Simulation summary

According to DFT-HSE06, a sheet of Ga<sub>2</sub>SeS (uniaxial strain of +2% parallel to the shortest primitive vector) has a calculated smallest direct gap of 2.860 eV.
At the DFT-PBE level, RbKDy<sub>2</sub>S<sub>4</sub> [C2/m, no. 12] shows a lattice constant a of 15.24 Å, a lattice constant b of 4.077 Å, a lattice constant c of 7.063 Å, a density of 4.427 g/cm³, a mean distance to the nearest neighbour of 2.895 Å and a β of the conventional cell of 98.83 °.
According to DFT (LDA), LaY [P-6m2, no. 187] (remark: without LO-TO splitting) has a highest zone-center phonon of 103 cm⁻¹.
At the HSE06@PBE level, CdZnS2 [R3m] (+3.38% shear strain between [11-20] and [1-100]) shows a calculated band gap of 2.14 eV.
At the MACE-MPA-0 (machine-learned potential) level, SrPbSn<sub>2</sub>O<sub>6</sub> [Pmm2, no. 25] shows a volume of 14.1 Å³ per atom.
At the MACE-MPA-0 (machine-learned potential) level, LaC<sub>6</sub> [P6<sub>3</sub>/mmc, no. 194] shows a bulk modulus of 206 GPa.
At the DFT (LDA) level, InGaNAs [R3m, no. 160] (remark: without LO-TO splitting) shows a highest zone-center phonon of 559 cm⁻¹.
At the DFT-PBE level, hexagonal LiO [P63/mmc] (+1.6% uniaxial strain along [11-20]) (remark: without LO-TO splitting) shows a highest zone-center phonon of 799 cm⁻¹. Experimentally, unstrained LiO (P63/mmc) has a highest zone-centre phonon of 790 cm⁻¹ (powder, Raman).